Computed values

With PBE+U, we obtain for PbFe₂SnO₆ (space group R3, No. 146) ([0001] axis strained uniaxially by -0.8%) a net magnetization of 0.00 μ_B/atom.
Calculations on PbRe2O6 (space group R-3m) (+2.4% uniaxial strain along [0001]) with DFT (PBE) yield a strain averaged over the two transverse directions of -0.035 %.
With DFT (PBEsol), we obtain for Ni₈SiGe₇ (space group Pm, No. 6) (biaxial ε∥ = +0.8%, (001) plane) a strain energy of 1.220 meV/atom and an average of the two in-plane principal stresses (tension taken as positive) of 2.002 GPa.
With DFT (PBE), we obtain for a sheet of AgPb₄O₄Cl (both in-plane lattice constants changed by +0.5%) a calculated energy gap of 2.88 eV.
In the lab, unstrained Mo6SnS8 (R-3) shows a = 9.164, c = 11.38 Å (diffraction). Calculations on Mo₆SnS₈ Chevrel phase (biaxial ε∥ = -0.8%, (101̄0) plane) with DFT (PBEsol) yield a cell parameter along the c axis of 11.25 Å, a calculated density of 5.909 g/cc, an average nearest-neighbor distance ⟨dNN⟩ of 2.412 Å, a minimum first-shell coordination distance d_min of Mo of 2.370 Å, a longest Mo bond length in the first coordination shell of 2.748 Å and a strain perpendicular to the (101̄0) plane of 0.972 %.
Calculations on Al₂NP (space group P3m1, No. 156) (biaxial ε∥ = -2.4%, (0001) plane) with RPBE yield a strain energy of 13.03 meV/atom and an average of the two in-plane principal stresses (tension taken as positive) of -5.353 GPa.
With PBE+D3(BJ), we obtain for InGaSe₂ (space group P6₃mc, No. 186) a lattice parameter a of 3.890 Å, a cell parameter along the c axis of 16.38 Å, a calculated density of 5.298 g/cc and an average nearest-neighbor distance ⟨dNN⟩ of 2.569 Å.
With HSE06@PBE, we obtain for Ba3B2As4 (space group P212121) (-1% biaxial strain in the (010) plane) a calculated energy gap of 1.85 eV.
With DFT (PBEsol), we obtain for CoCuAl₂ (space group P4/mmm, No. 123) a net magnetization of 0.09 μ_B/atom.
Calculations on Sr3Ti2SnO9 (space group P4/mmm) with HSE06 hybrid DFT yield a calculated minimum vertical band gap of 3.702 eV.
Calculations on Sn₃GeO₈ (space group Cmmm, No. 65) with revPBE yield a conduction-band effective mass of 0.17 m_0.
Experimentally, unstrained SiC (R3m) has a volume of 10.35 Å³/atom (diffraction). Calculations on SiC (space group P3m1, No. 156) (biaxial ε∥ = -1.5%, (101̄0) plane) with DFT (PBE) yield a mean atomic volume of 10.3 Å³/atom.
Calculations on In₆P₅As (space group Cm, No. 8) with DFT (PBE) yield a calculated density of 4.665 g/cc, an average nearest-neighbor distance ⟨dNN⟩ of 2.437 Å, a lattice parameter a of 14.27 Å, a lattice constant b of 4.234 Å, a cell parameter along the c axis of 12.03 Å and an angle between the a and c axes of the conventional cell of 115.9 °.
Calculations on W4Se7Te (space group Pm) (+1.6% biaxial strain in the (001) plane) with r2SCAN+rVV10 yield a calculated minimum vertical band gap of 1.160 eV.
Calculations on Pb₄S₃Se (space group R3̄m, No. 166) (biaxial ε∥ = -4.5%, (0001) plane) with r2SCAN meta-GGA yield a mean atomic volume of 26.1 Å³/atom.
With HSE06@PBE, we obtain for GeSi3O8 (space group P-4) (+1.5% biaxial strain in the (001) plane, other dimensions held) a calculated energy gap of 7.12 eV.
With DFT (PBE), we obtain for Ge₃Si₃N₈ (space group P6̄, No. 174) (remark: doubtful: it includes the strain energy of another functional's geometry) a formation energy of -0.55 eV/atom.
In experiments on RuTa (Pm-3m), the volume is 16.19 Å³/atom (diffraction). Calculations on B2 RuTa with DFT (PBE) yield a mean atomic volume of 16.0 Å³/atom.
Calculations on TaNbC₂ (space group Imm2, No. 44) with DFT (PBE) yield a formation energy of -0.22 eV/atom.
Calculations on LiBaLaTeO₆ (space group F4̄3m, No. 216) with r2SCAN meta-GGA yield a lattice parameter a of 8.000 Å, a calculated density of 6.574 g/cc and an average nearest-neighbor distance ⟨dNN⟩ of 2.117 Å.
With r2SCAN+rVV10, we obtain for NbPtS₂Se₂ (space group P2/m, No. 10) a calculated energy gap of 0.00 eV.
Calculations on ScInN₂ (space group C2/m, No. 12) (biaxial ε∥ = +0.8%, (001) plane) with DFT (PBE) yield a mean atomic volume of 12.4 Å³/atom.
In the lab, HgTe (4-coordinated) shows a bulk modulus of 42.3 GPa. Calculations on rock-salt HgTe (space group Fm-3m) with PET-MAD-S 1.6 (machine-learned potential) yield a bulk modulus of 52 GPa.
Calculations on a sheet of WSeTe (both in-plane lattice constants changed by +1%) with WC yield a hole conductivity effective mass (directional harmonic mean) of 0.518 m_0.